Within TASK, the (10-11) surface of hcp Ni (space group P63/mmc) (5.6 Å film) is found to have a magnetic moment of 0.79 μB/atom.

Within rVV10, a 2D sheet of Co₂AsTe₂ (space group #194) (1 layer) is found to have a theoretical band gap of 0.00 eV.

The (11-20) surface of Hf2ZrNbN3 (space group R3m) (7.9 Å film) was studied in HSE06, where its WF equals 3.29 eV.

Cs₂BiF₆ (space group #225) was studied in PBEsol, where its mean atomic volume equals 22.4 A^3/atom.

KLiTe (space group P4/nmm) was studied in HSE06, where its theoretical band gap equals 3.28 eV.

A P dopant on an O site (P(O)) in rutile SnO₂ (12.5% P) was studied in optB88-vdW, where its total spin magnetic moment of the cell equals 0.984 μB and its largest local magnetic moment (spin contribution) equals 0.389 μB.

Within HSE06+D3(BJ), VCl₃ (space group #162) (remark: doubtful) is found to have a theoretical largest E_g near the Fermi energy of 2.523 eV. Experiment gives VCl3 (R-3) a band gap of 2.08 eV (film, 1 layer, 4.3 K, scanning tunnelling spectroscopy).

Within PBEsol, a Si dopant on a Ga site (Si(Ga)) (7-fold site) in Ba₄Ga₂O (space group #11) (1 in 8) is found to have a density of states within about 0.4 eV of the Fermi energy of 0.738 states/eV per atom.

A P dopant on a Se site (P(Se)) (site 1 of 2) in LaIr₄Se₈ (space group #166) (1 in 16) was studied in PBEsol, where its substitutional energy equals 0.16 eV.

Within HSE06, a W dopant on a Mn site (W(Mn)) in MnGa₄ (space group #166) (1 in 6) is found to have a density of states within about 0.4 eV of the Fermi energy of 0.184 states/eV per atom, a degree of spin polarisation around E_F of 3.21 %, a total spin magnetic moment of the cell of 1.468 μB and a largest local magnetic moment (spin contribution) of 2.687 μB.

Within r2SCAN, Si substituting for Ge in La2Ni2GeAs (space group P-6m2) (1 in 4) is found to have a length of lattice vector a of 4.138 angstrom, a lattice parameter c of 8.432 angstrom, a ⟨d_NN⟩ (dopant site, 3-fold coordination) of 2.329 angstrom and a ΔV_atom/V_atom of -0.355 %.

A neutral Cl interstitial (Clᵢ) in WCl₄ (space group #12) (40-atom cell, Cl-rich) was studied in PBEsol (remark: doubtful: it includes the strain energy of another functional's geometry), where its formation energy equals 0.84 eV.

Within r2SCAN, the (101̄0) facet of Ti₂Co₃Ge (space group #194) (8.3 Å film) is found to have a mean NN distance of 2.403 angstrom, a slab thickness between the outermost nuclei of 7.187 angstrom and a minimum nearest-neighbour distance of 2.208 angstrom.

A Hg dopant on an In site (Hg(In)) (site 1 of 2) in In₂PbBr₆ (space group #146) (1 in 8) was studied in LDA, where its total spin magnetic moment of the cell equals 0.991 μB and its largest local magnetic moment (spin contribution) equals 0.122 μB.

Within HSE06+D3, a 2D sheet of InSbSe (space group #8) (2 layers) (remark: doubtful) is found to have a CBM depth below vacuum of 3.56 eV.

Sr₃PdCu (space group #11) was studied in SevenNet-0 (machine-learned potential) (remark: without LO-TO splitting), where its ω_max(Γ) equals 140 cm^-1.

Within HSE06, the (100) surface of Mg5LaY2 (space group I4/mmm) (10.6 Å film) is found to have a WF of 3.51 eV.

Within HISS, a W dopant on a Mo site (W(Mo)) in Mo₆GaSi (space group #200) (1 in 24) is found to have a density of states within about 0.4 eV of the Fermi energy of 0.372 states/eV per atom.

Within LAK, YBiSe (space group P4/nmm) (remark: doubtful: the k-mesh, or the interpolation on it, may be too coarse) is found to have a density of states within about 0.4 eV of the Fermi energy of 0.083 states/eV per atom.

A neutral Mn-on-Pt antisite (4-fold site) in Y2MnPt3Al4 (space group P-4m2) (30-atom cell, from the pure elements) was studied in HSE06 (remark: doubtful: it includes the strain energy of another functional's geometry), where its formation energy equals 2.68 eV.

Within r2SCAN, the (100) surface of Hf2Si (space group I4/mcm) (13.0 Å film) is found to have a γ_surf of 2.78 J/m^2.

Be3CdS4 (space group P-43m) was studied in AM05, where its theoretical band gap equals 3.16 eV.

The (010) facet of Al₅NAs₄ (space group #8) (3.8 Å film) was studied in LDA (remark: doubtful: it includes the strain energy of another functional's geometry), where its γ_surf equals 0.68 J/m^2.

Sc2TeSe (space group R-3m) was studied in PBEsol, where its formation energy equals -1.45 eV atom⁻¹.

VSnPt2Se8 (space group C2/m) was studied in LDA (remark: doubtful: differences from other cells or methods may come from unequal k-meshes, smearings or other settings), where its degree of spin polarisation around E_F equals 43.22 %.

A Sb dopant on an As site (Sb(As)) (site 1 of 2) in ordered NbAs₀.₂₅P₀.₇₅ (space group #8) (1 in 4) was studied in r2SCAN (remark: doubtful: the average over energy may be far from the value at the Fermi level itself, and can even change the other way), where its density of states within about 0.4 eV of the Fermi energy equals 0.259 states/eV per atom.

A neutral Sr monovacancy (V(Sr)) in Sr₂Pd₄Ga₃Al (space group #115) (40-atom cell) was studied in r2SCAN, where its density of states within about 0.4 eV of the Fermi energy equals 0.478 states/eV per atom.

Pb₄SeTe₂S (space group #65) was studied in PBEsol, where its G_VRH equals 28.26 GPa, its aggregate Young's modulus Y (VRH) equals 71.33 GPa, its ν_VRH equals 0.262, its isotropic aggregate V_P equals 3.272 km s⁻¹, its polycrystalline transverse sound velocity equals 1.859 km s⁻¹ and its θ_D from elastic constants equals 197.3 K.

Within LDA, a neutral O vacancy (next to 1 Ga, 1 Mg and 2 V) in MgVGaO4 (space group Imma) (28-atom cell) is found to have a density of states within about 0.4 eV of the Fermi energy of 0.404 states/eV per atom, a degree of spin polarisation around E_F of 80.86 %, a total spin magnetic moment of the cell of 7.865 μB and a largest local magnetic moment (spin contribution) of 1.800 μB.

Within PBEsol, the (010) surface of SrAuSbSe3 (space group P21/m) (8.0 Å film) is found to have a mean NN distance of 2.612 angstrom, a slab thickness between the outermost nuclei of 7.285 angstrom and a minimum nearest-neighbour distance of 2.419 angstrom.

Within PET-OMat-S (machine-learned potential), a Hf dopant on a Pu site (Hf(Pu)) in PuRu₂Si₂ (space group #139) (1 in 5) is found to have a substitutional energy of 0.52 eV.

The (100) facet of Cd₂SnSiP₄ (space group #82) (5.8 Å film) was studied in r2SCAN, where its CBM depth below vacuum equals 3.81 eV.